DFT results

r²SCAN run on Li2ZnGeS4 (I-42m) finished: volume = 19.7 Å3/atom; vs measured: Li2ZnGeS4 (Pc): volume 19.84 Å³/atom (296 K, diffraction)